Simulation summary

With MACE-MPA-0 (machine-learned potential), we obtain for Ca3Ir2B (C2/c) (remark: without LO-TO splitting) a highest-frequency Γ mode without LO–TO splitting of 768 1/cm.
With r2SCAN, we obtain for Ti3Cr2N5 (#71) a formation energy per atom of -1.50 eV per atom.
Calculations on the Y_{La} defect in LaInOSe2 (#39) (1/8 substitution) with HSE06 yield a calculated widest band gap in the vicinity of the Fermi level of 1.937 eV and a calculated HOMO-LUMO energy gap ΔE_HL of 1.937 eV.
Calculations on the (10-10) surface of Y2RuFe3 (P63/mmc) (4.4 Å film) with r2SCAN yield a D(E) averaged from about 0.2 eV below to about 0.2 eV above E_F of 0.788 states/eV per atom, a spin polarization near the Fermi level of -31.89 % and a maximum site-projected spin moment of 2.967 μB.
Calculations on IrAl3 (P63/mmc) with HSE06 yield a D(E) averaged from about 0.4 eV below to about 0.4 eV above E_F of 0.173 states/eV per atom.
With LDA, we obtain for AgHg2GaSeS3 (#8) (remark: doubtful: it includes the strain energy of another functional's geometry) an enthalpy of mixing ΔH_mix from the I-42m end members AgHg2GaSe4 and AgHg2GaS4 of 2.537 meV per atom.
With r2SCAN, we obtain for Ti8MnFe5Pd2 (#139) (remark: doubtful) a magnetic moment of 0.09 μB/atom.
With SevenNet-0 (machine-learned potential), we obtain for the Ta_{U} defect in Ba3UAgS6 (#167) (1/4 substitution) an energy of substitution of 1.55 eV.
In the lab, YFe6Ga6 (alloy, I4/mmm) shows an ordered moment of 1.68 μB (for Fe, 15 K, neutron powder diffraction). With MS0, we obtain for YFe6Ga6 (#71) a D(E) averaged from about 0.4 eV below to about 0.4 eV above E_F of 0.368 states/eV per atom, a spin polarization near the Fermi level of -12.40 % and a maximum site-projected spin moment of 1.967 μB.
Calculations on InPS3Se (#1) with TM (remark: doubtful: it includes the strain energy of another functional's geometry) yield a formation energy per atom of -0.40 eV per atom.
Calculations on an isolated sheet of GaBNP (#12) (thickness of 2 layers) with HSE06+D3 (remark: doubtful: the k-points may have missed a band edge, or a crossing of bands) yield a calculated energy band gap of 2.28 eV.
With r2SCAN, we obtain for the (0001) surface plane of Mo3InS3 (#176) (6.6 Å thick layer) a surface energy per unit area of 1.03 J/m².